DFT results

compound, space group, system, theory, remark, result, observed
RbVCrO6, Imma, under 4 GPa, DFT (LDA), -, lattice constant a 6.729 Å; lattice constant b 6.810 Å; lattice constant c 9.588 Å; density 4.299 g/cm³; mean distance to the nearest neighbour 1.910 Å; shortest distance from O to its first shell of neighbours 1.767 Å, -
TiTaSi4, P21/m, -, DFT (r2SCAN), -, lattice constant a 7.066 Å; lattice constant b 3.574 Å; lattice constant c 7.132 Å; density 6.492 g/cm³; mean distance to the nearest neighbour 2.497 Å; β of the conventional cell 104.3 °, -
ordered PtS1.4Se0.6, P3m1, +0.8% uniaxial deformation along [1-100], rev-vdW-DF2, -, lattice constant a 3.657 Å; lattice constant c 24.68 Å; density 8.390 g/cm³; mean distance to the nearest neighbour 2.442 Å; shortest distance from S to its first shell of neighbours 2.416 Å; longest distance from S to its first shell of neighbours 2.433 Å, -
ZrTiN2, Pmmn, -, DFT (PBE), -, lattice constant a 3.082 Å; lattice constant b 5.321 Å; lattice constant c 5.305 Å; density 6.379 g/cm³; mean distance to the nearest neighbour 2.184 Å, -
Cr2CoB, I-4, -, DFT (PBE), -, lattice constant a 8.520 Å; lattice constant c 4.262 Å, -
AgBiO2, P4mm, under 1.5 GPa, DFT (PBEsol), -, lattice constant a 4.033 Å; density 9.957 g/cm³; mean distance to the nearest neighbour 2.275 Å; shortest distance from Ag to its first shell of neighbours 2.306 Å; longest distance from Ag to its first shell of neighbours 2.306 Å; change in volume -2.528 %, -
NiCu2Zn, P4/mmm, under 4 GPa, DFT (PBE), -, lattice constant a 3.575 Å; lattice constant c 3.675 Å; density 8.881 g/cm³; mean distance to the nearest neighbour 2.528 Å; shortest distance from Ni to its first shell of neighbours 2.528 Å; longest distance from Ni to its first shell of neighbours 2.563 Å, "NiCu2Zn (P4/mmm) at ambient pressure: a = 3.635, c = 3.635 Å"
ordered Sn0.5625Si0.4375, Cm, -, DFT (r2SCAN), -, lattice constant a 8.601 Å; lattice constant b 8.581 Å; lattice constant c 12.15 Å; density 4.685 g/cm³; mean distance to the nearest neighbour 2.572 Å; β of the conventional cell 90.19 °, -
ordered Hf0.2Zr0.4Ti0.4N, R3m, -0.75% (0001) biaxial strain, DFT (PBEsol), -, lattice constant a 3.096 Å; lattice constant c 38.43 Å; density 8.225 g/cm³; mean distance to the nearest neighbour 2.183 Å; shortest distance from N to its first shell of neighbours 2.131 Å; longest distance from N to its first shell of neighbours 2.273 Å, -
rock-salt HfC, -, -, DFT (PBE), -, lattice constant a 4.658 Å; density 12.52 g/cm³; mean distance to the nearest neighbour 2.329 Å, "a = 4.64 Å, density 12.67 g/cm³ (fcc)"
312 MAX phase Ti3C2Ge, -, -2% uniaxial deformation along [1-100], DFT (PBEsol), -, lattice constant a 3.024 Å; lattice constant c 17.80 Å; density 5.592 g/cm³; mean distance to the nearest neighbour 2.183 Å; shortest distance from Ti to its first shell of neighbours 2.056 Å; longest distance from Ti to its first shell of neighbours 2.177 Å, "unstrained Ti3C2Ge (312 MAX phase, P63/mmc): density 5.6 g/cm³; unstrained Ti3C2Ge (P63/mmc): a = 3.07, c = 17.76 Å"
tetragonal Ta5Si3, -, -, DFT (PBEsol), -, lattice constant a 6.505 Å; lattice constant c 11.82 Å; density 13.13 g/cm³; mean distance to the nearest neighbour 2.552 Å; shortest distance from Si to its first shell of neighbours 2.396 Å; longest distance from Si to its first shell of neighbours 2.956 Å, "a = 6.516, c = 11.873 Å (experimental value quoted from Jiang and Junru 1988), density 13.06 g/cm³ (given as specific gravity)"
ordered Ta0.5Nb0.5O2, Cmmm, under 10 GPa, DFT (r2SCAN), -, lattice constant a 6.918 Å; lattice constant b 6.927 Å; lattice constant c 2.851 Å; density 8.213 g/cm³; mean distance to the nearest neighbour 1.984 Å, -
PdNiGeSi, Pm, +4.5% (001) biaxial strain, DFT (PBE), -, lattice constant a 5.916 Å; lattice constant b 3.502 Å; lattice constant c 5.789 Å; density 7.361 g/cm³; mean distance to the nearest neighbour 2.399 Å; shortest distance from Ge to its first shell of neighbours 2.448 Å, -
CaCdSn2, P4/mmm, -1.2% (001) biaxial strain, DFT (PBE), -, lattice constant a 4.732 Å; lattice constant c 4.626 Å; density 6.250 g/cm³; mean distance to the nearest neighbour 3.309 Å; shortest distance from Ca to its first shell of neighbours 3.309 Å; longest distance from Ca to its first shell of neighbours 3.346 Å, -
LiBiS2, P4/mmm, -, DFT (PBE), -, lattice constant a 4.006 Å; lattice constant c 5.448 Å; density 5.319 g/cm³; mean distance to the nearest neighbour 2.724 Å; shortest distance from S to its first shell of neighbours 2.724 Å; longest distance from S to its first shell of neighbours 2.832 Å, -
MgCu2-type BaPt2, -, -, DFT (PBEsol), -, lattice constant a 7.892 Å; density 14.25 g/cm³; mean distance to the nearest neighbour 2.951 Å, a = 7.92 Å (C15 Cu2Mg type)
Sr2N, R-3m, -, DFT (PBEsol), -, lattice constant a 3.790 Å; lattice constant c 20.67 Å; density 3.667 g/cm³; mean distance to the nearest neighbour 2.576 Å, "a = 3.85 Å, density 3.547 g/cm³ (X-ray)"
Ti2Sn3S5Se5, P3m1, -, rev-vdW-DF2, -, lattice constant a 3.663 Å; lattice constant c 29.93 Å; density 4.810 g/cm³; mean distance to the nearest neighbour 2.583 Å, -
Fe5Ni3, Cmmm, -, DFT (LDA), doubtful, lattice constant a 4.813 Å; lattice constant b 13.96 Å; lattice constant c 2.404 Å; density 9.359 g/cm³; mean distance to the nearest neighbour 2.389 Å; shortest distance from Fe to its first shell of neighbours 2.375 Å, -
GdOs2C2, Fddd, -, PBE+U, -, lattice constant a 6.336 Å; lattice constant b 9.207 Å; lattice constant c 9.689 Å, -
ordered PbSn0.5Ge0.5, P-4m2, -1% uniaxial deformation along [110], DFT (r2SCAN), -, lattice constant a 4.618 Å; lattice constant c 6.595 Å; density 7.153 g/cm³; mean distance to the nearest neighbour 2.808 Å; shortest distance from Sn to its first shell of neighbours 2.900 Å; longest distance from Sn to its first shell of neighbours 2.900 Å, -
ordered Hg0.25Zn0.75Se0.5Te0.5, P3m1, +1.5% (0001) biaxial strain, DFT (PBE), -, lattice constant a 4.346 Å; lattice constant c 14.09 Å; density 5.838 g/cm³; mean distance to the nearest neighbour 2.608 Å; shortest distance from Te to its first shell of neighbours 2.667 Å; longest distance from Te to its first shell of neighbours 2.811 Å, -
Nb5MoC3N3, P3m1, +0.75% (0001) biaxial strain, DFT (r2SCAN), -, lattice constant a 3.035 Å; lattice constant c 16.44 Å; density 8.085 g/cm³; mean distance to the nearest neighbour 2.193 Å; shortest distance from Nb to its first shell of neighbours 2.168 Å; longest distance from Nb to its first shell of neighbours 2.316 Å, -
Ba3Si6N2O12, P-3, -, DFT (r2SCAN), -, lattice constant a 7.519 Å; lattice constant c 6.488 Å; density 4.184 g/cm³; mean distance to the nearest neighbour 1.774 Å; shortest distance from Si to its first shell of neighbours 1.589 Å; longest distance from Si to its first shell of neighbours 1.734 Å, "a = 7.505, c = 6.47 Å"
W, Im-3m, -, DFT (PBEsol), -, lattice constant a 3.155 Å; density 19.45 g/cm³; mean distance to the nearest neighbour 2.732 Å, "a = 3.165 Å (powder, X-ray diffraction standard value), density 19.25 g/cm³ (near STP)"
GeSi2, Cm, -2% uniaxial deformation along [100], DFT (PBEsol), -, lattice constant a 14.19 Å; lattice constant b 3.902 Å; lattice constant c 9.353 Å; density 3.437 g/cm³; mean distance to the nearest neighbour 2.360 Å; shortest distance from Ge to its first shell of neighbours 2.385 Å, -
LiLuMn3O8, P3m1, -, PBE+U, -, lattice constant a 5.785 Å; lattice constant c 4.846 Å, -
KScHf2O6, Amm2, under 10 GPa, DFT (r2SCAN), -, lattice constant a 8.027 Å; lattice constant b 5.564 Å; lattice constant c 5.756 Å; density 6.937 g/cm³; mean distance to the nearest neighbour 2.063 Å, -
Lu4PtAuAg2, R-3m, -, DFT (PBEsol), -, lattice constant a 4.883 Å; lattice constant c 23.90 Å; density 13.20 g/cm³; mean distance to the nearest neighbour 2.954 Å, -
ordered MnS0.5Se0.5, C2/m, -, DFT (PBEsol), -, lattice constant a 6.295 Å; lattice constant b 3.655 Å; lattice constant c 6.345 Å; density 5.339 g/cm³; mean distance to the nearest neighbour 2.539 Å; β of the conventional cell 109.7 °, -
anatase-type ZrO2, -, -, DFT (PBEsol), -, lattice constant a 4.001 Å; lattice constant c 10.66 Å; density 4.796 g/cm³; mean distance to the nearest neighbour 2.067 Å; shortest distance from O to its first shell of neighbours 2.067 Å; longest distance from O to its first shell of neighbours 2.146 Å, "ZrO2 (baddeleyite, P21/c): density 5.85 g/cm³"